Simulation summary

In the lab, Cl6Cs2W (Fm-3m) shows a volume of 29.87 Å³/atom (293 K, diffraction). Cl₆Cs₂W (space group #139) was studied in r2SCAN+rVV10, where its V/N equals 29.4 A^3/atom.
Within r2SCAN meta-GGA, LuSiO2N (space group P21) is found to have a net magnetization of 0.00 μ_B/atom.